Simulation summary

Compound, Space group, Theory, Result, observed
NbMn2, P63/mmc, GGA-PBEsol, a-axis lattice constant 4.755 Å; lattice parameter c 7.794 Å, "a = 4.87, c = 7.97 Å (C14)"
MoSi2-type Hf2Cu, I4/mmm, r2SCAN+rVV10, a-axis lattice constant 3.147 Å; lattice parameter c 11.093 Å, "a = 3.17, c = 11.133 Å (diffraction)"
tetragonal germanium(IV) oxide, -, GGA-PBE, a-axis lattice constant 4.487 Å; lattice parameter c 2.905 Å, "a = 4.396, c = 2.863 Å (tetragonal)"
C15 YFe2, Fd-3m, r2SCAN+rVV10, a-axis lattice constant 7.326 Å, a = 7.363 Å (MgCu2 type (C15))
Bi2I4O13, #19, HSE06+D3, a-axis lattice constant 5.652 Å; unit-cell edge length b 12.261 Å; lattice parameter c 16.688 Å, "a = 5.683, b = 12.394, c = 16.849 Å (163 K, diffraction, on the paper's own axes)"
fcc strontium, -, OFR2, a-axis lattice constant 6.010 Å, "a = 6.085 Å (α, fcc)"
Cu3Au-type ScPt3, -, rVV10, a-axis lattice constant 4.046 Å, a = 3.954 Å (Cu3Au type)
beta-plumbous fluoride, -, optB86b-vdW, a-axis lattice constant 5.940 Å, a = 5.94 Å
pentacalcium fluoride triphosphate, #176, HSE06, a-axis lattice constant 9.417 Å; lattice parameter c 6.868 Å, "a = 9.367, c = 6.884 Å (fluorapatite, synthetic)"
Ag2GeS3, #36, LAK, a-axis lattice constant 12.190 Å; unit-cell edge length b 7.222 Å; lattice parameter c 6.521 Å, "a = 11.79, b = 7.075, c = 6.342 Å (powder XRD refinement, on the paper's own axes)"
tetrachlorotitanium, #14, SCAN, a-axis lattice constant 9.807 Å; unit-cell edge length b 6.545 Å; lattice parameter c 9.873 Å; lattice angle β 101.96 degrees, -
α-germanium(II) telluride, -, HSEsol, a-axis lattice constant 4.142 Å; lattice parameter c 10.710 Å, "a = 4.162, c = 10.672 Å (polycrystal, 295 K, XRD)"